Computed values

Ge7C (P-43m)
functional: DFT-PBE
formation energy: 0.30 eV atom⁻¹

GeO2 (P6_3/mmc)
functional: PBEsol+D3(BJ)
remark: doubtful: it includes the strain energy of another functional's geometry
formation energy: -1.26 eV atom⁻¹
observed: GeO2 (phase not stated): formation enthalpy = -551 kJ/mol (298 K)

In4SbAsP2 (P-42m)
functional: DFT-PBE
formation energy: -0.17 eV atom⁻¹

TaNbC2 (P-6m2)
functional: SevenNet-l3i5 (machine-learned potential)
formation energy: -0.45 eV atom⁻¹

La2InScO6 (R3)
functional: DFT-PBEsol
formation energy: -3.10 eV atom⁻¹

YGa2 (P6/mmm)
functional: DFT-PBEsol
remark: doubtful: it includes the strain energy of another functional's geometry
formation energy: -0.69 eV atom⁻¹
observed: formation enthalpy = -204 kJ/mol, or -0.706 eV per atom (give or take 0.024, by direct synthesis calorimetry)

NbWO4 (P-421m)
functional: DFT-PBEsol
formation energy: -2.30 eV atom⁻¹

TaPbSeS (P31m)
functional: PET-OMat-S (machine-learned potential)
formation energy: -0.76 eV atom⁻¹

TaNbN2 (P321)
functional: vdW-DF-cx
remark: doubtful: it includes the strain energy of another functional's geometry
formation energy: -1.39 eV atom⁻¹

In4N3Sb (Pmm2)
functional: DFT (LDA)
formation energy: -0.08 eV atom⁻¹

CsRbPdBrCl5 (Imm2)
functional: DFT-PBEsol
formation energy: -1.26 eV atom⁻¹

Ta2Se5 (Pmmn), atomically thin sheet, 1L
functional: PET-OMat-S (machine-learned potential)
remark: doubtful: it includes the strain energy of another functional's geometry
formation energy: -0.47 eV atom⁻¹